Simulation summary

SnMoW [I4/mmm] / CHGNet 0.3.0 (machine-learned potential) (remark: doubtful: it relaxed to a cell whose proportions differ from the given one's by over 8%) / cell volume per atom: 19.8 Å³/atom
Ir7Ag [P4/mmm] / BLYP / cell volume per atom: 15.8 Å³/atom
Mg2Sc2Ni [I4/mmm], -1% biaxial strain in the (001) plane / OFR2 / cell volume per atom: 19.6 Å³/atom
Co2KAs2 [I4/mmm] / r2SCAN+rVV10 / cell volume per atom: 18.7 Å³/atom
Ga3Cd [P4/mmm] / TM / cell volume per atom: 18.4 Å³/atom
ordered Sr0.5Ca0.5Cu2Si2 [Cmmm] / LDA / cell volume per atom: 15.7 Å³/atom
Zn2SnHgTe4 [C2/m] / PET-MAD-S 1.6 (machine-learned potential) / cell volume per atom: 26.7 Å³/atom
In4Se5S [Pm] / PET-MAD-S 1.6 (machine-learned potential) / cell volume per atom: 27.0 Å³/atom
LaCaCu2Ga2 [P-3m1] / PBEsol / cell volume per atom: 20.8 Å³/atom
Al3Co2Ag [P4/mmm] / r2SCAN / cell volume per atom: 12.9 Å³/atom
Ga2AlAg3O6 [C2/m] / HSE06 / cell volume per atom: 11.7 Å³/atom
ordered In0.25Al0.75P [P-4m2], at 0.5 GPa / WC / cell volume per atom: 21.5 Å³/atom
ordered CdS0.6Se0.2Te0.2 [R3m] / r2SCAN / cell volume per atom: 27.9 Å³/atom
SbAsN6 [R3] / r2SCAN / cell volume per atom: 11.8 Å³/atom
ordered Cs0.75Rb0.25Br2 [Cm] / r2SCAN+SOC / cell volume per atom: 45.6 Å³/atom
NbMoPt6 [P-6m2] / PET-OMat-S (machine-learned potential) / cell volume per atom: 15.7 Å³/atom
cobalt diarsenide (CoAs2) [P2_1/c] / r2SCAN / cell volume per atom: 15.3 Å³/atom [experiment: volume = 15.42 Å³/atom (diffraction)]
BaSrTe2 [R-3m] / optB86b-vdW / cell volume per atom: 39.7 Å³/atom
InLuOSe2 [P4/nmm] / PBEsol / cell volume per atom: 20.2 Å³/atom
NbAsS [Immm] / HSE06 / cell volume per atom: 17.2 Å³/atom
Ag3Ni [P4/mmm] / OFR2 / cell volume per atom: 15.1 Å³/atom
ordered TiMoS2.5Se1.5 [P3m1] / LDA / cell volume per atom: 18.3 Å³/atom
wurtzite magnesium telluride, +3% biaxial strain in the (0001) plane / LAK / cell volume per atom: 36.0 Å³/atom [experiment: unstrained MgTe (P63mc): volume = 32.42 Å³/atom (diffraction)]
PdKCsI2Cl2 [P2/m] / SevenNet-l3i5 (machine-learned potential) / cell volume per atom: 39.8 Å³/atom